{"compound": "Li₂MgCl₄", "space_group": "No. 74", "method": "r2SCAN+rVV10", "bulk modulus [GPa]": 34}
{"compound": "(0 4 1) La₃CSb surface", "space_group": "No. 65", "method": "DFT-r2SCAN", "work function [eV]": 2.83}
{"compound": "ScTi₆C₃O₆", "space_group": "No. 162", "method": "DFT-r2SCAN", "bulk modulus [GPa]": 177}
{"compound": "LaHgBi₂", "space_group": "No. 123", "method": "r2SCAN+rVV10", "volume [Å³ per atom]": 29.0}
{"compound": "hexagonal ZrP", "space_group": "P63/mmc", "method": "DFT-r2SCAN", "volume [Å³ per atom]": 18.7, "expt.": "ZrP (Fm-3m): volume = 18.30 Å³/atom (diffraction)"}
{"compound": "MoTc2Si", "space_group": "Fm-3m", "system": "ion: H, by: interstitial, directions: 1", "method": "a learned potential (on structures that it relaxed and DFT didn't)", "migration barrier for interstitial H along the easiest path, by a learned potential [eV]": 0.17}
{"compound": "HgBe3Se4", "space_group": "I-42m", "method": "DD-r2SCANH with spin-orbit coupling", "excess of the least direct gap over the band gap by DD-r2SCANH [eV]": 0.00}
{"compound": "PdBi3", "space_group": "Im-3", "method": "DFT-r2SCAN", "net moment [μB per atom]": 0.00}
{"compound": "alpha-ZnP₂", "method": "DFT-r2SCAN", "calculated band gap [eV]": 1.63, "expt.": "band gap = 2.21 eV (optical spectra)"}
{"compound": "Zr₃Rh₄Si₄", "space_group": "No. 71", "method": "DFT-r2SCAN", "mean energy of a set of vacancies [eV]": 2.14}
{"compound": "Ni₃Be₂", "space_group": "No. 166", "method": "DFT-PBEsol", "volume [Å³ per atom]": 9.1}
{"compound": "HfSb", "space_group": "No. 63", "method": "DFT-r2SCAN", "shear modulus [GPa]": 64, "Young's modulus [GPa]": 159}
{"compound": "Ac₅Sc₂Nb₃Te₅", "space_group": "No. 139", "method": "r2SCAN+rVV10", "net moment [μB per atom]": 0.00}
{"compound": "B₁₅PN₁₆", "space_group": "No. 5", "method": "HSE06+D3", "volume [Å³ per atom]": 9.0}
{"compound": "KAg₂VS₄", "space_group": "No. 121", "method": "DFT-r2SCAN", "volume [Å³ per atom]": 23.4}
{"compound": "(2 1 1) Zn₂SiSe₄ surface", "space_group": "No. 121", "method": "DFT-r2SCAN", "surface energy [J/m²]": 0.44}